Computed values

r2SCAN+rVV10 gives TiMoTe₄ (titanium molybdenum telluride) (P6̄m2) a near-Fermi-level density of states (DOS, window half-width ≈ 0.2 eV) of 0.228 states/eV per atom.

LDA predicts that ordered Hf₀.₂₅Zr₀.₇₅N (P3̄m1) (12% unlike-species pairs, P3̄m1 ordering) has a near-Fermi-level density of states (DOS, window half-width ≈ 0.4 eV) of 0.266 states/eV per atom.

PBE predicts that a freestanding sheet of GeBi₂Te₄ (in-plane εxx = εyy = +3%) (remark: doubtful) has an ionization energy of 5.42 eV.

MEAM (force field) predicts that CoFe (P-6m2) (-1% biaxial strain in the (0001) plane) (remark: without LO-TO splitting) has a highest-frequency Γ mode without LO–TO splitting of 309 cm⁻¹.

PBE predicts that TaCuAl₂ intermetallic (I4/mmm) has a near-Fermi-level density of states (DOS, window half-width ≈ 0.2 eV) of 1.099 states/eV per atom and an average electron speed at the Fermi level of 2.750 10⁵ m/s.

LDA gives Li₂SrGeS₄ (I4̄2m) (under biaxial strain of -0.8% in the (001) plane) a lattice parameter along the a axis of 6.401 Å, a c lattice constant of 7.633 Å, a ρ of 3.210 g/cm3, a mean NN distance of 2.352 Å, a shortest bond length from Sr to its first coordination sphere of 3.002 Å and a distance from Sr to its farthest first-shell neighbor of 3.125 Å. Measurements on unstrained Li2SrGeS4 (tetragonal, I-42m) find a = 6.542, c = 7.751 Å and a density of 3.027 g/cm³ (calculated from X-ray cell).

PBEsol+D3 gives KAg₂PS₄ (I4̄2m) (pressure: 4 GPa) (remark: doubtful) a conduction-band effective mass of 0.22 m_e.

MACE-MPA-0 (machine-learned potential) gives Hf₂Ta₃NbC₆ (hafnium tantalum niobium carbide) (Cm) a GH of 222.4 GPa and a VRH Young's modulus of 545.6 GPa.

HSE06 predicts that In₃GaSe₃S (P3m1) (under biaxial strain of -1% in the (0001) plane) has a calculated electronic band gap of 1.38 eV.

PBE predicts that NaLiNb₂O₆ (sodium lithium niobium oxide) (R3) (pressure: 4.5 GPa) has a volume of 11.4 A^3/atom.

PBEsol gives Hf₃Zr₃AlPb intermetallic (R3̄) an E_f of -0.18 eV per atom.

PBE gives Ce2TiAlO6 (P4/mmm) a near-Fermi-level density of states (DOS, window half-width ≈ 0.2 eV) of 1.242 states/eV per atom, a spin polarization near EF of 99.01 % and a maximum spin magnetic moment on a single atom of 1.134 μB.

PBE gives MnZn (Pm-3m) (remark: not the ground state) a maximum spin magnetic moment on a single atom of 2.995 μB. As measured, Mn0.50Zn0.50 (alloy, β1, CsCl type, Pm-3m) has an ordered moment of 3.4 μB (for Mn, canted, total Mn moment, neutron diffraction).

PET-MAD-S 1.6 (machine-learned potential) predicts that Ti₂CS₂ (I4/mmm) (remark: doubtful: it includes the strain energy of another functional's geometry) has an E_f of -0.90 eV per atom.

PBE predicts that B₂Te₅ (I4/m) has a conduction-band effective mass of 0.36 m_e.

PBEsol predicts that LiCdF₃ (lithium cadmium fluoride) (Pm3̄m) has a Poisson's ratio (Voigt–Reuss–Hill average) of 0.381.

CHGNet 0.3.0 (machine-learned potential) predicts that ScIn3 (Pm-3m) (on the lattice of LaIn3) has a longitudinal wave speed cL in a polycrystal of 2.023 km/s, a polycrystalline transverse sound velocity of 0.672 km/s and a Debye characteristic temperature from elastic data of 75.42 K.

r2SCAN predicts that MgN₂ (magnesium nitride) (I4/mmm) has a near-Fermi-level density of states (DOS, window half-width ≈ 0.2 eV) of 0.509 states/eV per atom and an average electron speed at the Fermi level of 4.292 10⁵ m/s.

HSEsol predicts that ordered GaP₀.₅As₀.₅ (P3m1) has a calculated electronic band gap of 1.82 eV. As measured, GaP0.5As0.5 (alloy, F-43m) has a band gap of 2.0 eV (300 K).

PBE predicts that TaMnRhAl intermetallic (F4̄3m) (using the TaMnCoAl cell parameters) has a mean NN distance of 2.572 Å and an avg. NN distance at the Rh site (8 neighbors) of 2.572 Å.

PBEsol gives rutile-type SiO₂ ([100] axis strained uniaxially by -1.5%) (remark: without LO-TO splitting) a highest-frequency Γ mode without LO–TO splitting of 934 cm⁻¹. Measurements on unstrained SiO2 (P42/mnm) find a highest zone-centre phonon of 966.2 cm⁻¹ (Raman).

PET-OMat-S (machine-learned potential) gives CuSO₄ (I4̄) a volume of 13.8 A^3/atom. Experiment gives CuSO4 (Pnma) a volume of 11.27 Å³/atom (100 K, diffraction).

PBE0 gives zinc-blende InAs (F4̄3m) (under biaxial strain of -1.6% in the (001) plane) a calculated minimum direct energy gap of 0.494 eV. Experiment gives unstrained InAs (zincblende, F-43m) a band gap of 0.35 eV (298 K, direct).

SevenNet-l3i5 (machine-learned potential) predicts that CdSc₂Te₄ (cadmium scandium telluride) (I4̄) has a volume of 37.7 A^3/atom.

LDA gives ordered Mg₀.₂Zn₀.₈O (R3m) (under biaxial strain of +1% in the (0001) plane) a hole effective mass (harmonic mean over directions) of 0.510 m_e.

PBEsol gives V2TaNbO8 (C2/m) (remark: doubtful: it includes the strain energy of another functional's geometry) an E_f of -2.69 eV per atom.

PBE+D3(BJ) predicts that ordered InAs₀.₅Sb₀.₅ (P4̄m2) has a volume of 31.9 A^3/atom.

PBE predicts that MoSiC2 (P3m1) has a volume of 11.7 A^3/atom.

PBEsol gives InAlGa₂O₆ (indium aluminum gallium oxide) (Cm) a lattice parameter along the a axis of 12.42 Å, a unit-cell parameter b of 3.097 Å, a c lattice constant of 5.922 Å, a ρ of 5.653 g/cm3, a mean NN distance of 1.881 Å and a conventional-cell β of 103.3 °.

PBEsol gives L10 PtFe (P4/mmm) a total magnetic moment per atom of 1.60 Bohr magnetons per atom. In the lab, PtFe (P4/mmm) shows a net moment of 1.7 μB/atom.

Stillinger-Weber (force field) predicts that HgCd₂Zn₂S₅ (mercury cadmium zinc sulfide) (R3m) (+3% equibiaxial strain in (0001), other strain components zero) has an E_strain of 22.64 meV/atom and a mean in-plane stress σ∥ (positive = tensile) of 5.037 GPa.

r2SCAN gives NaCrSe₂ (sodium chromium selenide) (R3̄m) a maximum spin magnetic moment on a single atom of 2.932 μB. Experiment gives NaCrSe2 (R-3m) an ordered moment of 2.3 μB (for Cr, neutron diffraction).